Calculated properties

Formula  Space group  System  Method  Remark  Theoretical E_gap [eV]  experiment
LaCuO3  Pbcm, orthorhombic  (010)-oriented surface, 12.6 Å film  HSE06 hybrid DFT  -  2.0  -
AuAlGeSe4  C2, monoclinic  -  HSE06 hybrid DFT  -  1.9  -
Cd4ZnS5  Imm2, orthorhombic  (100)-oriented surface, 8.1 Å film  HSE06 hybrid DFT  -  2.8  -
AgIn  P6/mmm, hexagonal  -  r2SCAN-L  -  0.0  -
ScGeO  -  (100) film, about 7 Å thick (on the ordered crystal's own axes), with La for the outermost Sc  HSE06 hybrid DFT  -  0.0  -
dicopper tin trisulfide  Imm2, orthorhombic  (010)-oriented surface, 22.8 Å film  DFT (PBEsol)  doubtful: so small a gap may close between the k-points  0.0  -
Hg2Mg3STe2Se2  Pm  -  HSE06 hybrid DFT  -  0.6  -
Pd2Ag2Zn  I4/mmm, tetragonal  -  HSEsol  -  0.0  -
ScPdNiGa  F-43m, cubic  -  HSE06 hybrid DFT  -  0.0  -
K2PbW2O8  R-3m, rhombohedral  -  GW (G₀W₀@r2SCAN)  -  5.6  -
NbMo2S2Se4  Cm, monoclinic  sheet, 2 layers  HSE12s  -  0.0  -
Hg3CdTe4  Pc, monoclinic  -  DFT-LDA  -  0.0  -
Ru4Ni  Immm, orthorhombic  (001)-oriented surface, 13.1 Å film  HISS  -  0.0  -
InGaAl8As8Sb2  Pm, monoclinic  -  optPBE-vdW  -  0.3  -
RbNaCdO2  C2/c  (001) surface, 9.6 Å film  HSE12s  -  2.6  -
Pb6Sn2Te5S3  Cm, monoclinic  -  r2SCAN meta-GGA  -  0.5  -
SnGeBi4Te8  P2/m, monoclinic  sheet, 1 layer  r2SCAN meta-GGA  -  0.9  -
Cd3HgSeTe3  Cm, monoclinic  (010)-oriented surface, 6.8 Å film  HSE06 hybrid DFT  -  1.9  -
VSn  P6/mmm  (10-10) surface, 12.5 Å film  DFT (PBEsol)  -  0.0  -
Sc6Zn5Sn  Cmmm, orthorhombic  (010)-oriented surface, 7.1 Å film  r2SCAN+rVV10  -  0.0  -
YFBr2  P6_3/mmc, hexagonal  -  HSE06+D3  -  5.1  -
Y4Ge2N  I4/mmm, tetragonal  -  r2SCAN meta-GGA  -  0.0  -
Zr2Fe3Si  P6_3/mmc, hexagonal  -  DFT (PBEsol)  -  0.0  -
NiCo2Ge2  P-6m2, hexagonal  (11-20)-oriented surface, 3.9 Å film  r2SCAN+rVV10  not the ground state  0.0  -
Y5SiSe5  C2/m, monoclinic  (100)-oriented surface, 12.1 Å film  HISS  -  0.0  -
IrSF  P3m1, trigonal  sheet, 1 layer  HSE06+D3(BJ)  -  3.1  -
MoTaAs3  C2/m, monoclinic  -  HLE17  -  0.0  -
Pb4S2SeTe  R-3m, rhombohedral  -  HSE06 hybrid DFT  -  0.9  -
Bi3InSe6  P2_1/m, monoclinic  -  r2SCAN meta-GGA  -  0.5  Bi1.5In0.5Se3 (alloy, R-3m): band gap 0.6 eV (film, optical)
AuCu5  -  (10-10) film, about 12 Å thick ({11-20} on the underlying hexagonal axes), with Ni for the outermost Cu  HSE06 hybrid DFT  -  0.0  -
CdAt2  R-3m, rhombohedral  sheet, 2 layers  HSE06+D3  -  2.5  -
CaMg5Cu2  Immm, orthorhombic  (010)-oriented surface, 8.2 Å film  HSE06 hybrid DFT  -  0.0  -